CoPtGe₄ in R3̄m, no. 166
functional: DFT (LDA)
density of states within about 0.4 eV of the Fermi energy: 0.345 states/eV per atom

ScTaC₂ in Pmmn, no. 59
functional: revTPSS
density of states within about 0.4 eV of the Fermi energy: 0.162 states/eV per atom

cubic strontium ferrate(IV), Hf_Fe, 1 of 7 replaced
functional: WC
density of states within about 0.4 eV of the Fermi energy: 0.201 states/eV per atom
spin polarisation near the Fermi level: -28.45 %
net μ_spin per cell: 21.6 Bohr magnetons
maximum spin magnetic moment on a single atom: 2.962 Bohr magnetons

Hf₄Zr₃TiO₄ in Cm, no. 8
functional: DFT-PBEsol
density of states within about 0.4 eV of the Fermi energy: 0.354 states/eV per atom
excess enthalpy over a mechanical mixture of P2/m HfTiO and P2/m HfZrO: 11.04 meV atom⁻¹

VAu₆Cu in Pmmm, no. 47, Pt_Cu, 1 of 4 replaced
functional: DFT-PBEsol
density of states within about 0.4 eV of the Fermi energy: 0.720 states/eV per atom
net μ_spin per cell: 0.000 Bohr magnetons
maximum spin magnetic moment on a single atom: 2.482 Bohr magnetons

Ta2CrSe4Te2 in P3m1
functional: r2SCAN+rVV10
remark: not the ground state; doubtful
density of states within about 0.4 eV of the Fermi energy: 0.596 states/eV per atom

YScZr6Cu4 in I4mm
functional: AM05
density of states within about 0.4 eV of the Fermi energy: 0.914 states/eV per atom

SrLaY2Co in P2/m
functional: vdW-DF2
density of states within about 0.4 eV of the Fermi energy: 1.248 states/eV per atom

manganese diantimonide in Pa3̄, no. 205
functional: BEEF-vdW
density of states within about 0.4 eV of the Fermi energy: 0.484 states/eV per atom
spin polarisation near the Fermi level: -27.26 %
maximum spin magnetic moment on a single atom: 3.129 Bohr magnetons
observed: MnSb2 (Pnnm): ordered moment 2.7 μB (for Mn, 4 K, powder neutron diffraction)

Sr₄Ti₄O₁₁ in Pmm2, no. 25, V_Sr⁰ (site 1 of 4), 38 atoms/cell
functional: DFT-r2SCAN
density of states within about 0.4 eV of the Fermi energy: 0.151 states/eV per atom
spin polarisation near the Fermi level: 33.92 %
net μ_spin per cell: 1.985 Bohr magnetons
maximum spin magnetic moment on a single atom: 0.184 Bohr magnetons

AgAl in P2₁/m, no. 11
functional: DFT-HSE06
density of states within about 0.4 eV of the Fermi energy: 0.197 states/eV per atom

La₈Ir₃Te₄Se in R3̄m, no. 166, Laᵢ⁰, 32 atoms/cell
functional: DFT-r2SCAN
density of states within about 0.4 eV of the Fermi energy: 0.693 states/eV per atom

Rh₂Cu₅ in P1̄, no. 2
functional: r2SCAN+D3(BJ)
density of states within about 0.4 eV of the Fermi energy: 0.922 states/eV per atom

Ni₅Sn in R32, no. 155, Co_Ni (next to 9 Ni and 3 Sn), 1 of 20 replaced
functional: TM
remark: doubtful: the average over energy may be far from the value at the Fermi level itself, and can even change the other way
density of states within about 0.4 eV of the Fermi energy: 1.348 states/eV per atom

Y2PdGa7 in P4mm, neutral Ga interstitial, 30-atom cell
functional: optB88-vdW
density of states within about 0.4 eV of the Fermi energy: 0.359 states/eV per atom

C15 TaCr₂
functional: optB86b-vdW
density of states within about 0.4 eV of the Fermi energy: 1.081 states/eV per atom

VPdNi₄ in F4̄3m, no. 216, Nᵢ⁰, 24 atoms/cell
functional: HISS
density of states within about 0.4 eV of the Fermi energy: 0.528 states/eV per atom

TaMoCo₅Al in Amm2, no. 38, Co_Mo⁰, 32 atoms/cell
functional: DFT-r2SCAN
remark: doubtful: the cells may be in different spin or electronic states, so their differences needn't come from the stated change
density of states within about 0.4 eV of the Fermi energy: 0.697 states/eV per atom
spin polarisation near the Fermi level: -13.65 %
net μ_spin per cell: 5.66 Bohr magnetons

HfPd₁₂In₃ in P4/mmm, no. 123, Li_Pd (site 2 of 5), 1 of 24 replaced
functional: DFT-r2SCAN
density of states within about 0.4 eV of the Fermi energy: 0.498 states/eV per atom

Mg₃Pt₁₂Ag in P4/mmm, no. 123, In_Mg (site 1 of 2), 1 of 6 replaced
functional: DFT-PBEsol
density of states within about 0.4 eV of the Fermi energy: 0.765 states/eV per atom

PdNi2Sn in P4/mmm, Ag substituting for Pd, 1 in 8
functional: DFT-r2SCAN
remark: doubtful: the average over energy may be far from the value at the Fermi level itself, and can even change the other way
density of states within about 0.4 eV of the Fermi energy: 0.577 states/eV per atom

LaAgSi in Cmcm, no. 63
functional: DFT-HSE06
density of states within about 0.4 eV of the Fermi energy: 0.264 states/eV per atom

GaAl₅ in P3̄m1, no. 164
functional: DFT-PBEsol
density of states within about 0.4 eV of the Fermi energy: 0.415 states/eV per atom

RuCoGaSi in F4̄3m, no. 216, Ga_Si⁰, 32 atoms/cell
functional: DFT-PBEsol
density of states within about 0.4 eV of the Fermi energy: 0.410 states/eV per atom